In the lab, ZnS (wurtzite, P63mc) shows a density of 4.1 g/cm³ (300 K). r2SCAN predicts that B1 ZnS has a mass per unit volume of 4.985 g/cm³, an average nearest-neighbor distance ⟨d_NN⟩ of 2.532 Å, a cell parameter a of 5.064 Å and a shortest interatomic distance involving Zn of 2.532 Å.
As measured, HfPt (Pm-3m) has a = 3.23 Å (diffraction). PBEsol predicts that CsCl-type HfPt has a mass per unit volume of 17.34 g/cm³, an average nearest-neighbor distance ⟨d_NN⟩ of 2.853 Å, a cell parameter a of 3.295 Å and a ⟨d_NN⟩ (Hf site, 10-fold coordination) of 2.942 Å.
PBE gives wurtzite SiGe (P63mc) a mass per unit volume of 3.815 g/cm³, an average nearest-neighbor distance ⟨d_NN⟩ of 2.419 Å, a cell parameter a of 3.943 Å, a lattice parameter c of 6.511 Å and a shortest interatomic distance involving Si of 2.419 Å.
PBEsol gives SnCdSeTe (Cm) a mass per unit volume of 6.864 g/cm³, an average nearest-neighbor distance ⟨d_NN⟩ of 2.881 Å, a cell parameter a of 13.99 Å, a b of 4.250 Å, a lattice parameter c of 7.247 Å and an angle between the a and c axes of the conventional cell of 100.5 deg.
Experiment gives unstrained NiO (bunsenite, Fm-3m) a density of 6.7 g/cm³ (synthetic). rev-vdW-DF2 predicts that cubic NiO (-0.75% biaxial strain in the (001) plane) (remark: not the ground state) has a mass per unit volume of 7.000 g/cm³, an average nearest-neighbor distance ⟨d_NN⟩ of 2.060 Å, a distance from nickel to the closest atom in its first coordination shell of 2.060 Å, a first-shell Ni bond distance (max.) of 2.087 Å and a strain component in the direction normal to (001) of 0.503 %.
PBEsol predicts that ordered Hf0.5Zr0.5O2 (Pmma, no. 51) has a mass per unit volume of 4.465 g/cm³, an average nearest-neighbor distance ⟨d_NN⟩ of 1.984 Å, a cell parameter a of 6.455 Å, a b of 3.987 Å, a lattice parameter c of 9.647 Å and a ⟨d_NN⟩ (Zr site, 5-fold coordination) of 2.036 Å.
PBEsol predicts that ZnCuO2 (P3m1, no. 156) has a mass per unit volume of 5.829 g/cm³, an average nearest-neighbor distance ⟨d_NN⟩ of 1.936 Å, a cell parameter a of 3.176 Å, a lattice parameter c of 5.248 Å and a ⟨d_NN⟩ (Cu site, 4-fold coordination) of 1.950 Å.
r2SCAN gives La2YTi3O9 (P4/mmm) a mass per unit volume of 6.068 g/cm³, an average nearest-neighbor distance ⟨d_NN⟩ of 2.106 Å, a cell parameter a of 3.910 Å, a lattice parameter c of 11.71 Å and a ⟨d_NN⟩ (Ti site, 6-fold coordination) of 1.954 Å.